First-principles data

Task: estimate the HSE06 result for GaAl3AsSb3 (space group Amm2) (at 4 GPa) (remark: without LO-TO splitting).
Answer: top optical phonon 377 cm⁻¹

Q: What does HISS give for RuNb₂ (space group P-3m1, No. 164) (at 2 GPa) (remark: without LO-TO splitting)?
A: The top optical phonon is 268 cm⁻¹.

Task: estimate the WC result for BaCa2MgO (space group P4/mmm) (remark: without LO-TO splitting).
Answer: top optical phonon 244 cm⁻¹

Task: estimate the PBEsol result for NbCoMo4 (space group Cmm2) (remark: without LO-TO splitting).
Answer: top optical phonon 273 cm⁻¹

Task: estimate the vdW-DF-C09 result for ordered HfS₁.₅Te₀.₅ (space group P3m1, No. 156) (remark: without LO-TO splitting).
Answer: top optical phonon 323 cm⁻¹

Task: estimate the GAM result for AlHBr (space group Immm, No. 71) (on the lattice of TlHBr) (remark: without LO-TO splitting).
Answer: top optical phonon 4411 cm⁻¹

Q: What does r²SCAN+rVV10 give for SnNaI₃ (space group Cmc2₁, No. 36) (remark: without LO-TO splitting)?
A: The top optical phonon is 165 cm⁻¹.

Q: What does PET-MAD-S 1.6 (machine-learned potential) give for TlCaSbBr₂F₄ (space group C2, No. 5) (remark: without LO-TO splitting)?
A: The top optical phonon is 387 cm⁻¹.

Task: estimate the PBEsol result for VCu₃SSe₃ (space group R3m, No. 160) (remark: without LO-TO splitting).
Answer: top optical phonon 427 cm⁻¹

Q: What does r²SCAN give for GaRhRuZr (space group F-43m, No. 216) (remark: without LO-TO splitting)?
A: The top optical phonon is 217 cm⁻¹.

Task: estimate the HSE06 result for Ag₂Ba₂S₂Se (space group C2/m, No. 12) (+3% biaxial strain in the (001) plane, other dimensions held) (remark: without LO-TO splitting).
Answer: top optical phonon 204 cm⁻¹

Q: What does r²SCAN give for CdSnS₂ (space group R-3m, No. 166) (on the lattice of SnHgS2) (remark: without LO-TO splitting)?
A: The top optical phonon is 333 cm⁻¹.

Task: estimate the PBEsol result for scandium(III) bromide (space group Pm-3m, No. 221) (remark: without LO-TO splitting).
Answer: top optical phonon 174 cm⁻¹

Task: estimate the r²SCAN result for ThNa₂Br₂I₄ (space group C2/m, No. 12) (remark: without LO-TO splitting).
Answer: top optical phonon 180 cm⁻¹

Task: estimate the PET-MAD-S 1.6 (machine-learned potential) result for AlRuTa (space group I4mm, No. 107) (remark: without LO-TO splitting).
Answer: top optical phonon 335 cm⁻¹

Task: estimate the HSE06 result for MnSr₂O₃ (space group Immm, No. 71) (on the lattice of Sr2CuO3) (remark: without LO-TO splitting).
Answer: top optical phonon 512 cm⁻¹

Q: What does PET-OMat-S (machine-learned potential) give for Ga2AlBN4 (space group P3m1) (remark: without LO-TO splitting)?
A: The top optical phonon is 1091 cm⁻¹.

Q: What does r²SCAN give for hexagonal cadmium(II) telluride (+2% biaxial strain in the (11-20) plane) (remark: without LO-TO splitting)?
A: The top optical phonon is 134 cm⁻¹.
Experiment gives unstrained CdTe (F-43m) a highest zone-centre phonon of 141 cm⁻¹ (Raman scattering).

Q: What does PBEsol give for GeBiF₅ (space group C2/c, No. 15) (on the lattice of SnBiF5) (remark: without LO-TO splitting)?
A: The top optical phonon is 479 cm⁻¹.

Task: estimate the r²SCAN result for MgPb₂SSe₂ (space group Imm2, No. 44) (+1.5% uniaxial strain along [100]) (remark: without LO-TO splitting).
Answer: top optical phonon 210 cm⁻¹

Task: estimate the SevenNet-l3i5 (machine-learned potential) result for Cd2ZnS2Te (space group I-4m2) (remark: without LO-TO splitting).
Answer: top optical phonon 264 cm⁻¹

Task: estimate the SevenNet-0 (machine-learned potential) result for Al₃Fe₂Ca (space group P4/mmm, No. 123) (remark: without LO-TO splitting).
Answer: top optical phonon 275 cm⁻¹

Q: What does GFN1-xTB (tight binding) give for ε-dititanium nitride (space group P4₂/mnm, No. 136) (+1.5% uniaxial strain along [110], other dimensions held) (remark: without LO-TO splitting)?
A: The top optical phonon is 350 cm⁻¹.

Task: estimate the r²SCAN result for AlZnCsF₆ (space group P312, No. 149) (remark: without LO-TO splitting).
Answer: top optical phonon 587 cm⁻¹

Q: What does PBEsol give for Co₄IrMn (space group F-43m, No. 216) (remark: without LO-TO splitting)?
A: The top optical phonon is 408 cm⁻¹.

Q: What does r²SCAN give for ordered AlP₀.₂As₀.₈ (space group R3m, No. 160) (remark: without LO-TO splitting)?
A: The top optical phonon is 445 cm⁻¹.

Q: What does PBEsol give for ordered Cd₀.₅Hg₀.₅Se₀.₅Te₀.₅ (space group Pm, No. 6) (+1.6% uniaxial strain along [001]) (remark: without LO-TO splitting)?
A: The top optical phonon is 169 cm⁻¹.

Q: What does SevenNet-0 (machine-learned potential) give for Co₂Mo (space group Fd-3m, No. 227) (remark: without LO-TO splitting)?
A: The top optical phonon is 397 cm⁻¹.

Q: What does HSE06 give for W3Ru (space group Immm) (remark: without LO-TO splitting)?
A: The top optical phonon is 213 cm⁻¹.

Task: estimate the HSE06 result for MgRbSbCl₆ (space group P312, No. 149) (remark: without LO-TO splitting).
Answer: top optical phonon 289 cm⁻¹

Task: estimate the PBEsol result for TiRh2 (space group Cmmm) (+0.5% biaxial strain in the (001) plane) (remark: without LO-TO splitting).
Answer: top optical phonon 277 cm⁻¹

Q: What does PBEsol give for Ca6ZrO8 (space group Fm-3m) (remark: without LO-TO splitting)?
A: The top optical phonon is 598 cm⁻¹.